Computed values

With rSCAN, we obtain for O4SnZr (Cmmm) (at 4 GPa) a volume of 12.3 Å³ per atom.
Measurements on Cu3Sn (Pmmn) find a volume of 14.05 Å³/atom (diffraction). Calculations on ε-Cu3Sn (Pmmn) with r2SCAN+SOC yield a volume of 14.0 Å³ per atom.